DFT results

Crystal	Space group	Case	lab value	Method	Computed E_g (direct) [eV]
TaTlS₃	Pnma, No. 62	on the r2SCAN structure	band gap = 0.78 eV (chain structure of edge-sharing double octahedra, powder, optical measurement)	evGW0	1.44
double perovskite BiNaCs₂Cl₆	-	-	-	HSE06	4.84